Calculated properties

tarapacaite (potassium chromate) / RPBE (remark: it relaxed far from the starting structure) / formation energy: -1.96 eV/atom [measured: formation enthalpy = -1403.7 kJ/mol, or -2.0783 eV/atom (298 K)]
Cu3SbSe3 (#62) / GGA-PBEsol / V/N: 19.9 Å³ per atom [measured: volume = 20.70 Å³/atom (diffraction)]